According to PET-OMat-S (machine-learned potential), WBC (space group P-6m2) has a V/N of 9.5 Å³ per atom.
At the DFT-LDA level, Ta2VC3 (space group Immm) (under biaxial strain of +1.2% in the (001) plane) shows a DOS near EF (about ±0.2 eV) of 0.457 states/eV per atom.
According to PET-MAD-S 1.6 (machine-learned potential), AuCuSn2 (space group P-3m1) (under biaxial strain of -1.6% in the (0001) plane) has a V/N of 20.3 Å³ per atom.
At the MACE-MPA-0 (machine-learned potential) level, HfNbN2 (space group Imma) shows a formation energy per atom of -1.40 eV/atom.
According to GGA-PBEsol, Ta2W2Se5Te3 (space group P3m1) (under biaxial strain of -1.5% in the (0001) plane) (remark: doubtful: the average over energy may be far from the value at the Fermi level itself, and can even change the other way) has a DOS near EF (about ±0.4 eV) of 0.441 states/eV per atom.
According to WC, KBa2Bi3O9 (space group P-3m1) has a DOS near EF (about ±0.4 eV) of 0.111 states/eV per atom.
At the GGA-PBE level, B1 CsCl shows a Hill-averaged shear modulus GH of 6.16 GPa, a Young's modulus E in the Hill approximation of 15.85 GPa, a stiffness matrix element C11 of 27.41 GPa, a stiffness matrix element C12 of 4.93 GPa and a stiffness matrix element C44 of 4.02 GPa. In the lab, CsCl (CsCl type, Pm-3m) shows a shear modulus of 10.14 GPa (286 K, Hill average from single-crystal constants, ultrasonic pulse). In the lab, CsCl (cubic, Pm-3m) shows a Young's modulus of 25 GPa (polycrystal, 293 K).
At the Stillinger-Weber (force field) level, an isolated sheet of MoSe2 (+2.4% in-plane uniaxial strain perpendicular to the shortest lattice vector) (remark: without LO-TO splitting) shows a highest-frequency Γ mode without LO–TO splitting of 404 cm^-1.
According to r²SCAN, NaLaScNbO6 (space group C2/m) (+1% uniaxial deformation along [100]) has an a-axis length of 8.011 angstrom, a b of 8.009 angstrom, a cell parameter along the c axis of 8.008 angstrom, a crystal density of 5.116 g/cm3, an average distance from each atom to its closest neighbor of 2.091 angstrom and a shortest center-to-vertex distance in the Sc coordination polyhedron of 2.075 angstrom.
At the r²SCAN level, cubic ReO3 (space group Pm-3m) shows a V/N of 13.3 Å³ per atom. In the lab, it shows a volume of 13.02 Å³/atom (diffraction).
At the GGA-PBE level, NbTiSi2 (space group Cmmm) shows a formation energy per atom of -0.43 eV/atom.
At the r²SCAN level, PbSnO3 (space group Amm2) (-1% uniaxial deformation along [001]) shows a calculated energy band gap of 1.58 eV. Experiment gives unstrained PbSnO3 (Fd-3m) a band gap of 2.8 eV (powder, UV-vis diffuse reflectance).
At the GGA-PBEsol level, VPb3 (space group Pm-3n) shows a magnetic moment of 0.80 μ_B/atom.
At the MACE-MPA-0 (machine-learned potential) level, Ba2AsTaO6 (space group P4/mmm) shows a bulk modulus of 117 GPa.
According to GGA-PBEsol, an isolated sheet of VFeBr6 (both in-plane lattice constants changed by +0.8%) (remark: not the ground state) has a calculated energy band gap of 0.00 eV.
According to WC, Ta2CN (space group P4/nmm) (under biaxial strain of +2% in the (100) plane) has a DOS near EF (about ±0.2 eV) of 0.359 states/eV per atom, an energy difference ΔE with respect to the unstrained lattice of 15.97 meV/atom and an average in-plane stress (σxx + σyy)/2 (tensile > 0) of 11.44 GPa.
At the GGA-PBE level, CrN (space group I4/mmm) (+1.5% shear strain between [110] and [001]) shows an average distance from each atom to its closest neighbor of 2.060 angstrom, a shortest center-to-vertex distance in the N coordination polyhedron of 2.060 angstrom and a longest N bond length in the first coordination shell of 2.073 angstrom.
At the r²SCAN+rVV10 level, wurtzite GaN shows a V/N of 11.4 Å³ per atom. Experiment gives it a volume of 11.52 Å³/atom (diffraction).
At the r²SCAN level, a sheet of WReO6 (remark: doubtful) shows a workfunction of 5.63 eV.
At the PET-OMat-S (machine-learned potential) level, Co3Pd (space group P-6m2) shows a stiffness matrix element C44 of 69.56 GPa, a VRH Poisson's ratio of 0.301, a longitudinal sound velocity vl (polycrystalline) of 5.455 km/s, a shear sound speed (polycrystalline) of 2.910 km/s and a Debye temperature derived from elastic moduli of 421.1 K.
According to PET-OMat-S (machine-learned potential), TiNi6Ge3Si3 (space group P-6m2) has a stiffness matrix element C44 of 81.80 GPa, a VRH Poisson's ratio of 0.297, a longitudinal sound velocity vl (polycrystalline) of 6.007 km/s, a shear sound speed (polycrystalline) of 3.225 km/s and a Debye temperature derived from elastic moduli of 459.9 K.
According to DFT-LDA, vacancy-ordered double perovskite Rb2PdI6 has a calculated energy band gap of 0.00 eV.
According to GGA-PBE, Cd8SSeTe6 (space group Pmm2) has an a-axis length of 4.570 angstrom, a b of 18.30 angstrom, a cell parameter along the c axis of 6.436 angstrom, a crystal density of 5.478 g/cm3, an average distance from each atom to its closest neighbor of 2.743 angstrom and a shortest center-to-vertex distance in the Se coordination polyhedron of 2.697 angstrom.
According to GGA-PBEsol, ZrHf2C2N (space group P3m1) has a formation energy per atom of -1.38 eV/atom.